compound; symmetry; case; functional; remark; result; lab value
antifluorite Mg2Si; -; uniaxial [111] strain of +1.2%; PBEsol; -; "energy relative to the unstrained structure 1.011 meV per atom; uniaxial stress (tension positive) 1.276 GPa"; -
hexagonal Li3P; -; biaxially strained by +1% in the (0001) plane; PBE0; -; theoretical band gap Eg 1.99 eV; -
CdSe; P63/mmc; -; r2SCAN; -; formation energy per atom -0.61 eV/atom; CdSe (α, P63mc): formation enthalpy -142 kJ/mol (298.15 K, third-law evaluation of vapour pressures, Knudsen torsion effusion)
AlB2N3; I-4m2; +1% biaxial strain in the (100) plane, other dimensions held; LDA; -; conduction-band effective mass 0.43 m_0; -
GaBP2; P3m1; -; r²SCAN+rVV10; -; volume 15.7 Å3/atom; -
YC6; Pm-3m; -; PET-OMat-S (machine-learned potential); -; volume 9.4 Å3/atom; -
Li4H3I; Pm-3m; -; PET-OMAD-S (machine-learned potential); doubtful: the cell and its end members may not have kept one structure; enthalpy of mixing ΔH_mix from the Fm-3m end members LiH and LiI 332.9 meV per atom; -
RuMo; R-3m; keeping the RuNi lattice; PBEsol; -; "average distance from each atom to its closest neighbor 2.557 angstrom; ⟨dNN⟩ (Mo site, 12-fold coordination) 2.572 angstrom"; -
TiWN; P4/nmm; -; PBEsol; without LO-TO splitting; highest optical phonon frequency at Γ 547 cm-1; -
half-Heusler ScNiSb; -; -; PBEsol; -; "lowest zone-center optical phonon frequency (negative if imaginary) 204.6 cm-1; average κL at 300 K 15.04 W m⁻¹ K⁻¹; average κL at 300 K (isotopically pure) 15.52 W m⁻¹ K⁻¹"; thermal conductivity 8.1 W/(m K) (295 K, measured total)
TiSiC2; P-4m2; -; LDA; -; volume 11.3 Å3/atom; -
α-Mg; -; -; PET-MAD-S 1.6 (machine-learned potential); -; volume 22.8 Å3/atom; volume 23.24 Å³/atom (diffraction)
α-MoB2; P6/mmm; on the lattice of NbB2; rev-vdW-DF2; -; "C13 181.5 GPa; C33 318.1 GPa; C44 112.7 GPa; VRH Poisson's ratio 0.274; polycrystalline longitudinal elastic wave velocity vl 7.688 km/s; transverse elastic wave velocity in the polycrystal 4.290 km/s"; -
Sc3AlN4; Imm2; -; PET-OMAD-S (machine-learned potential); -; bulk modulus 169 GPa; -
AlB2-type YB2; P6/mmm; +1.5% biaxial strain in the (10-10) plane, other dimensions held; PBEsol; without LO-TO splitting; highest optical phonon frequency at Γ 622 cm-1; -
B1 ScAs; -; biaxially strained by -2.4% in the (001) plane; r2SCAN; -; "ρ0λ along c 50.94 10⁻¹⁶ Ω m²; energy relative to the unstrained structure 18.14 meV per atom; mean in-plane stress (negative in compression) -6.301 GPa"; -
CaCu5; P6/mmm; -; PBEsol; -; formation energy per atom -0.11 eV/atom; -
L12 TaCo3; Pm-3m; -1% uniaxial strain along [001]; PBEsol; -; "ab-plane electron-phonon resistivity at 300 K 11.47 μΩ·cm; e-ph resistivity at 300 K (I ∥ c) 11.56 μΩ·cm; electron-phonon coupling strength λ 0.179; mean free path le of conduction electrons at 300 K 9.791 nm"; -
rock-salt TiN; Fm-3m; -; PBEsol; -; formation energy per atom -1.93 eV/atom; formation enthalpy -338.1 kJ/mol, or -1.752 eV/atom (298 K)
LiPd2Sn; Fm-3m; -; PBEsol; -; "C44 63.22 GPa; VRH Poisson's ratio 0.408"; -
purple plague (AuAl2); -; -; PBEsol; -; "ρ_calc 7.720 g cm⁻³; average distance from each atom to its closest neighbor 2.598 angstrom; a-axis lattice constant 5.999 angstrom; ⟨dNN⟩ (Al site, 4-fold coordination) 2.598 angstrom"; density 7.5 g/cm³ (C1), a = 6 Å (face-centred cubic)
HfTa3B8; P6/mmm; -; PBEsol; -; "ρ_calc 12.15 g cm⁻³; average distance from each atom to its closest neighbor 2.000 angstrom; a-axis lattice constant 6.196 angstrom; c-axis length 3.320 angstrom; average distance from Hf to its 12 nearest neighbors 2.446 angstrom; average distance from Ta to its 12 nearest neighbors 2.438 angstrom"; -
fluorite-type CoSi2; Fm-3m; under 4 GPa pressure; PBE; -; volume 12.6 Å3/atom; CoSi2 (Fm-3m) at ambient pressure: volume 12.87 Å³/atom (diffraction)
Cu3AlGa2O6; C2/m; -; LDA; -; conduction-band effective mass 0.57 m_0; -